With r2SCAN+rVV10, we obtain for BeB2O4 (P2/c) a magnetic moment per atom of 0.0 μ_B/atom.
Calculations on As4Ge2Ru7Sc4 (#42) with DFT-r2SCAN yield a ρ_calc of 8.32 g/cc, an energy above the convex hull of competing phases of 14 meV per atom, an atomisation energy per atom of 5.49 eV atom⁻¹ and a DOS(EF) of 0.19 per eV per atom.
With DFT-PBEsol, we obtain for AlCoSi (#62) a V/N of 13 Å^3/atom.
Calculations on F20Fe5Li9 (#5) with r2SCAN+U yield a ΔEf of -2.8 eV atom⁻¹.
With DFT-r2SCAN, we obtain for Ga4Na (#139) a ΔEf of -0.2 eV atom⁻¹.
Calculations on Br2Hg3Te2 (#199) with r2SCAN+rVV10 yield a ρ_calc of 7.69 g/cc and an atomisation energy per atom of 1.87 eV atom⁻¹. In the lab, it shows a density of 7.59 g/cm³ (cubic, calculated from X-ray cell).
Calculations on MnScO3 (P63/mmc) with r2SCAN+U yield a calculated minimum direct band gap of 1.23 eV.
With r2SCAN+rVV10, we obtain for MnOF (P21/m) a ΔEf of -2.4 eV atom⁻¹.
Calculations on Na2Te (Fm-3m) with HSE06, on r2SCAN's cells yield a HSE06 gap pressure coefficient ∂Eg/∂p of 142.6 meV per GPa.
Calculations on TaNbReB (Amm2) with DFT-r2SCAN yield a ρ_calc of 14.15 g/cc, an energy above the convex hull of competing phases of 49 meV per atom, an atomisation energy per atom of 7.66 eV atom⁻¹ and a DOS(EF) of 0.25 per eV per atom.
Calculations on AsCdCsS3 (#40) with DFT-r2SCAN yield a magnetic moment per atom of 0.0 μ_B/atom.
Calculations on B2LiLuO6Rb2 (#164) with DFT-HSE06 yield a magnetic moment per atom of 0.0 μ_B/atom.
Calculations on A-site-ordered BaMn2NdO6 with DFT-PBE (remark: 4f moments left out) yield a maximum on-site magnetic moment of 2.74 μ_B, a saturation magnetisation μ_0M_s of 0.00 T, an absolute DOS spin polarization at EF of 0.0 % and an energy gain of the FM state over the most stable alternative spin configuration of -10 meV per magnetic atom.
Calculations on Rb2MgGeTe4 (I-42m) with r2SCAN+rVV10 yield a ρ_calc of 4.66 g/cc, an energy above the convex hull of competing phases of -23 meV per atom and an atomisation energy per atom of 3.06 eV atom⁻¹.
With DFT-r2SCAN, we obtain for NaAgF2 (Fd-3m) (metal: Na) an onset voltage of reduction relative to sodium of 3.97 V, a specific capacity for the first step of reduction by sodium of 40 mAh/g, an oxidative stability limit versus sodium of 4.15 V and a first-step Na extraction capacity of 79 mAh/g.
Calculations on tetrasodium orthosilicate (#114) with DFT-PBE yield a ρ_calc of 2.56 g/cc, an energy above the convex hull of competing phases of 49 meV per atom and an atomisation energy per atom of 4.40 eV atom⁻¹. In the lab, Na4SiO4 (hexagonal) shows a density of 2.5 g/cm³.
Calculations on Tm5CuTl2 (I4/mcm) with DFT-r2SCAN yield a V/N of 26 Å^3/atom.
With r2SCAN+D4, we obtain for chlorosilane (#14) a V/N of 16 Å^3/atom.
With DFT-r2SCAN, we obtain for gamma-titanium aluminide a ΔEf of -0.4 eV atom⁻¹. Measurements on it find a formation enthalpy of -72.7 kJ/mol, or -0.377 eV per atom.
With DFT-r2SCAN, we obtain for GaPt3 (#123) a ρ_calc of 18.25 g/cc, an energy above the convex hull of competing phases of 110 meV per atom, an atomisation energy per atom of 5.34 eV atom⁻¹ and a DOS(EF) of 0.43 per eV per atom.
With r2SCAN+rVV10, we obtain for Bi2Sn2Te2S3 (P-3m1) (orbitals: Bi S Sn Te) a calculated monolayer Eg,dir − Eg of 0.05 eV, an ionisation energy of a free-standing layer of 5.04 eV, a ΔE_vac across an isolated layer of 0.00 eV, a calculated bulk-to-monolayer band-gap widening of 0.33 eV and an areal magnetization of an isolated monolayer of 0 μB per nm².
With DFT-PBE, we obtain for Nb6Ti2Zr (#164) a magnetic moment per atom of 0.0 μ_B/atom.
Calculations on BiGaO3 (#161) with HSE06+D3 yield a calculated minimum direct band gap of 4.49 eV and a ρ_calc of 9.25 g/cc.
Calculations on CaLa2S4 (I-42d) with r2SCAN+rVV10 yield a magnetic moment per atom of 0.0 μ_B/atom.
With DFT-PBEsol, we obtain for CdRh (#221) a thermal pressure coefficient at 300 K (PBEsol) of 5.76 MPa/K.
Calculations on K3NiCl5 (P63/mcm) with r2SCAN+U (remark: the magnetic order is undecided) yield a maximum on-site magnetic moment of 1.70 μ_B, a saturation magnetisation μ_0M_s of 0.10 T and an energy gain of the FM state over the most stable alternative spin configuration of 0.0 meV per magnetic atom.
Calculations on LiScSi2O6 (Pbcn) with DD-r2SCANH yield a difference between the lowest direct and fundamental band gaps (E_dir − Eg) in DD-r2SCANH of 0.18 eV.
Calculations on Cs2SnI2Br4 (Imm2) with r2SCAN+rVV10 yield a magnetic moment per atom of 0.0 μ_B/atom.
With r2SCAN+rVV10, we obtain for AlNZr2 (#194) a magnetic moment per atom of 0.0 μ_B/atom.
Calculations on chromium(II) orthosilicate (#70) with DFT-PBE yield a magnetic moment per atom of 0.0 μ_B/atom.
With DFT-r2SCAN, we obtain for InIrLiTa (#216) a ΔEf of -0.5 eV atom⁻¹.
Calculations on AlFeGa (#107) with DFT-r2SCAN yield a calculated band-gap energy of 0.0 eV.